Calculated properties

HfO₄Ti (010) [#18] (5.1 Å slab) was studied in MACE-MPA-0 (machine-learned potential), where its surface energy per unit area equals 0.92 J m⁻².
Within HSE06 hybrid DFT, BeO₂Zn (11-20) [#156] (5.9 Å slab) is found to have an ionization potential (IP) of 7.30 eV.
Within DFT (PBE), the (11-20) surface of GaAlNP [P3m1] (8.9 Å film) is found to have an ionization potential (IP) of 5.15 eV.
A bismuth-for-tin substitution in Cs₂I₆Sn [#225] (1 out of 4) was studied in DFT (PBEsol), where its substitution energy equals 0.34 eV.
CaO (110) (5.1 Å slab) was studied in MACE-MPA-0 (machine-learned potential), where its surface energy per unit area equals 1.56 J m⁻². In the lab, CaO (Fm-3m) shows a mean surface energy of 1.31 J/m² (298 K, surface enthalpy).
Within PET-OMat-S (machine-learned potential), Mg substituting for In in Sc2InN3 [P-3m1] (under +3% of biaxial strain in the (0001) plane ({111} on the underlying cubic axes), 1 in 4) is found to have a substitution energy of -1.46 eV.
Within PW91, a neutral gallium-on-tellurium antisite defect in a sheet of GaTe (supercell size: 36 atoms) (remark: doubtful) is found to have a total magnetization of the cell of 0.999 μB.
Fe₃Ge₂MoW₂ [#47] was studied in DFT (PBEsol), where its DOS near E_F (about ±0.4 eV) equals 0.845 states/eV per atom, its degree of spin polarisation around E_F equals -22.82 % and its highest spin moment of any atom equals 2.384 μB.
Cu₃InO₂ (0001) [#166] (6.5 Å slab) was studied in SevenNet-0 (machine-learned potential), where its surface energy per unit area equals 0.24 J m⁻².
Within DFT (PBE), As substituting for Te (next to 3 In and 3 Sb) in a sheet of InSbTe3 (1 in 12) is found to have an a of 4.261 angstrom, a b-axis length of 7.366 angstrom, a thickness t measured between outermost atomic centres of 7.260 angstrom, an average distance from the dopant site to its 6 nearest neighbors of 3.019 angstrom and a relative change in area per atom of -1.639 %.
Within DFT (PBEsol), a neutral vanadium vacancy in O₄TiV [#65] (supercell size: 24 atoms) (remark: doubtful) is found to have a DOS near E_F (about ±0.4 eV) of 0.214 states/eV per atom.
Within DFT-LDA, CaMgO₆Si₂ [#148] is found to have an atomic volume of 11.0 Å³/atom. As measured, CaMgO6Si2 (C2/c) has a volume of 10.98 Å³/atom (diffraction).
Within PW91, a 2D slab of Hf₂S₂SeTe (remark: doubtful: it includes the strain energy of another functional's geometry) is found to have an E_mix (reference: HfSSe and HfSTe sheets of the same type) of 1.883 meV per atom.
Within DFT (PBE), InAl2N3 [Cmc21] is found to have a m_h* (harmonic average over directions) of 0.574 m₀.
Within DFT (PBEsol), In₂MgN₄Ti [#187] is found to have an a of 3.521 angstrom and a lattice constant c of 9.824 angstrom.
Within r2SCAN meta-GGA, WC-type MoN (11-20) [#187] (4.3 Å slab) is found to have a DOS near E_F (about ±0.2 eV) of 0.695 states/eV per atom.
The (11-20) surface of AgCuAl [P3m1] (4.2 Å film) was studied in DFT (PBEsol), where its work function equals 4.53 eV.
Within DFT (PBEsol), FeNiSi₂ [#31] is found to have a bulk elastic modulus of 206 GPa.
Within PBE+D3(BJ), monoclinic Li₂O₄S (001) (8.0 Å slab) is found to have an ionization potential (IP) of 7.13 eV.
A film with its surfaces parallel to the (10-10) planes of AlAs₃GaIn (film thickness ~7 Å, plane indexed on the ordered lattice, Sb replacing the outermost As atoms) was studied in DFT (PBEsol), where its ionization potential (IP) equals 4.06 eV.
A 2D slab of alpha-O₂Pt [#164] (4L) was studied in DFT-LDA, where its electron affinity equals 6.11 eV.
alpha-AgGaO₂ (11-20) [#166] (4.5 Å slab) was studied in HSE06@PBE, where its ionization potential (IP) equals 6.32 eV.
Within DFT-LDA, a sheet of WSSe [P-3m1] (2 layers) is found to have an electron effective mass m* of 0.55 m₀.
Within HSE06@PBE, a sheet of 4H-PbI2 [P63mc] (3 layers) is found to have a calculated band gap of 2.98 eV. In the lab, PbI2 (P63mc) shows an optical gap of 2.58 eV (nanostructure, 3 layers, 3 nm, 4 K, exciton photoluminescence peak wavelength).